## Co₂PtPdSi₂ [P-4m2, no. 115], under uniaxial strain of +3% in the [001] direction
PET-OMAD-S (machine-learned potential) results
V/N: 13.5 Å³ per atom

## HfZrSnS₆, ultrathin sheet, in-plane εxx = εyy = +1.2%
DFT (PBE) results
energy relative to the unstrained structure: 2.709 meV/atom
average in-plane stress σ2D (+ tensile, − compressive): 0.957 N/m

## TiNbCo₄Al₂ [Pmm2, no. 25], under uniaxial strain of +2% in the [001] direction
DFT (LDA) results
N(E) within ~0.2 eV of EF: 0.962 states/eV per atom

## MnFe3Ni12 [P4/mmm], +0.8% biaxial strain in the (001) plane
DFT (PBEsol) results
lattice constant a: 3.523 Å
cell length c: 13.85 Å
calculated density: 8.951 g/cm^3
avg. NN distance rNN: 2.460 Å
shortest bond length from Ni to its first coordination sphere: 2.447 Å
distance from nickel to the furthest atom in its first coordination sphere: 2.496 Å

## ordered Sn₀.₅Ge₀.₅Te [Cm, no. 8], (001) in-plane biaxial strain of +0.75%
TPSS results
calculated energy band gap: 0.27 eV

## wurtzite cadmium sulfide, under uniaxial strain of +1% in the [11-20] direction
DFT (PBEsol) results
remark: without LO-TO splitting
ω_max(Γ): 297 cm-1
measured: CdS (F-43m): highest zone-centre phonon = 246 cm⁻¹ (film, 4.1 nm, 100 K, in situ resonant Raman)

## ScPb₂TaO₆ [Pmm2, no. 25], (001) in-plane biaxial strain of +1%
DFT (PBEsol) results
energy relative to the unstrained structure: 2.235 meV/atom
mean in-plane normal stress in the tension-positive convention: 2.849 GPa

## Ta₅V₂C₆Si [R3m, no. 160], (0001) in-plane biaxial strain of +2%
DFT (r2SCAN) results
strain along the (0001) plane normal: -1.513 %